crystal, space group, measured, theory, cell volume per atom [Å3/atom]
LaIr₂Si₂, P4/nmm, LaIr2Si2 (I4/mmm): volume = 17.18 Å³/atom (diffraction), PET-MAD-S 1.6 (machine-learned potential), 17.6